Formula	Space group	Case	Method	Remark	Result	expt.
Hf2GeSiO8	I-4	-1.2% biaxial strain in the (110) plane	MACE-MPA-0 (machine-learned potential)	-	elastic strain energy 3.467 meV per atom; avg. in-plane stress (+ = tension) -4.559 GPa	-
WPt	P4/mmm, tetragonal	ε = -4.5% along [110], all other strain components zero	EAM (force field)	-	elastic strain energy 18.35 meV per atom; uniaxial stress (tension positive) -7.677 GPa	-
Sn2VSe6	-	isolated sheet	PW91	-	computed bandgap energy 0.00 eV	-
In3AlP3As	Pm, monoclinic	-	GGA-PBE	-	formation energy per atom -0.31 eV per atom	-
L10 NiFe	-	+2% (001) biaxial strain, out-of-plane dimension fixed	EAM (force field)	-	lowest optical-branch frequency at the BZ center (negative for an imaginary mode) 316.1 1/cm	-
GaAl7P8	Pm, monoclinic	-2% uniaxial deformation along [010]	optB88-vdW	-	hole effective mass mh* harmonically averaged over directions 0.425 m_0	-
delta-NbN	-	-	PET-OMAD-S (machine-learned potential)	-	formation energy per atom -1.18 eV per atom	NbN (phase not stated): formation enthalpy -237.7 kJ/mol (298 K)
In2Ga2AsSb3	Cm	+1.5% biaxial strain in the (001) plane, other dimensions held	PW91	-	computed bandgap energy 0.00 eV	-
Al4TeSeS2	Pm, monoclinic	-	GGA-PBEsol	-	average volume per atom 25.8 Å3/atom	-
Ge4Si	Imma, orthorhombic	biaxially strained by -1% in the (010) plane	GGA-PBEsol	-	longest Ge–X distance (X = first-shell neighbor) 2.445 Å; strain along the (010) plane normal 0.482 %	-
Cd2Sn2S3Te	Pmmm	-	GGA-PBE	-	mass density 5.777 g/cm³; mean distance to the closest neighbouring atom 2.845 Å; lattice constant a 4.072 Å; unit cell dimension b 5.938 Å; c 8.155 Å; mean distance d_avg of the 6 nearest atoms from the Cd site 2.914 Å	-
rock-salt TiC	Fm-3m, cubic	-	GGA-PBEsol	-	DOS within ~0.2 eV of EF 0.150 states/eV per atom; average Fermi velocity 5.642 10⁵ m/s; shear modulus (VRH average) 188.0 GPa; Hill Young's modulus EH 456.7 GPa; C11 555.5 GPa; C12 122.1 GPa	shear modulus 183 GPa (polycrystal, 298 K), Young's modulus 430 GPa (298 K), C11 500 GPa (NaCl structure), C12 113 GPa (cubic, single crystal, 298 K)
TiSn2SiO8	P3m1, trigonal	-	PBE+U	-	electron effective mass 0.77 m_0	-
rock-salt AgCl	Fm-3m	-	GGA-PBEsol	-	computed bandgap energy 0.72 eV	band gap 3.33 eV (approximate)
TiVO4	Pc, monoclinic	-	r²SCAN	doubtful: the average over energy may be far from the value at the Fermi level itself, and can even change the other way	spin polarisation near the Fermi level 99.19 %	-
Sc2GaAlO6	P-6m2	-	r²SCAN	-	lattice constant a 3.255 Å; c 11.63 Å; mass density 4.397 g/cm³; mean distance to the closest neighbouring atom 1.937 Å	-
Sn3MgO4	-	isolated sheet, in-plane εxx = εyy = +0.75%	TPSS	doubtful	electron affinity (EA) 1.92 eV	-
LaIn3	Pm-3m	-	GGA-PBE	-	average volume per atom 27.6 Å3/atom	-
TiSiO4	P21/c, monoclinic	-	r²SCAN	-	electron effective mass 1.57 m_0	-
Ba2YTaO6	P4/mmm, tetragonal	+1% uniaxial deformation along [110]	GGA-PBEsol	-	average volume per atom 15.1 Å3/atom	-
Na2Cd3Te4	P-43m, cubic	under 1 GPa	HSE06@PBE	-	computed bandgap energy 1.75 eV	-
AlN	P63/mmc	at 1.5 GPa	r2SCAN+rVV10	-	average volume per atom 14.5 Å3/atom	AlN (P63mc) at ambient pressure: volume 10.43 Å³/atom (diffraction)
WSnSe4	P3m1, trigonal	-	rev-vdW-DF2	-	formation energy per atom -0.21 eV per atom	-
Ge2BiSbSe5	Cm	-	GGA-PBEsol	-	mass density 6.248 g/cm³; mean distance to the closest neighbouring atom 2.673 Å; lattice constant a 12.67 Å; unit cell dimension b 5.683 Å; c 8.944 Å; interaxial angle β in the conventional cell 134.0 degrees	-
27R-SiC	-	biaxially strained by +3% in the (0001) plane	LDA	-	electron effective mass 0.36 m_0	unstrained SiC (α, P63mc): electron mass 0.6 m_e (averaged effective mass)
Ga8P5As3	Pm, monoclinic	-	GGA-PBE	-	hole effective mass mh* harmonically averaged over directions 0.166 m_0	-
monoclinic BaBiO3	C2/m, monoclinic	biaxially strained by +1.5% in the (001) plane	GGA-PBEsol	-	average volume per atom 16.6 Å3/atom	unstrained BaBiO3 (C2/m): volume 16.51 Å³/atom (diffraction)
ZrCl4	P2/c, monoclinic	sheared by +3.6% between the [001] and [010] axes	PBE+D3(BJ)	-	computed smallest direct gap 3.575 eV	-
Ti3SiC4	P-43m, cubic	-	PET-OMat-S (machine-learned potential)	-	longitudinal wave velocity of the polycrystalline aggregate 7.882 km s⁻¹; vt (polycrystal) 3.572 km s⁻¹; ΘD (elastic) 514.7 K	-
GaIn6P7	R3m	-2.4% biaxial strain in the (0001) plane, other dimensions held	PBE+D4	-	computed smallest direct gap 0.674 eV	-
TiTaCSn	P3m1, trigonal	-	SevenNet-l3i5 (machine-learned potential)	-	formation energy per atom 0.48 eV per atom	-
ScIn2GaO6	R3	-	GGA-PBE	doubtful	hole effective mass mh* harmonically averaged over directions 1.952 m_0	-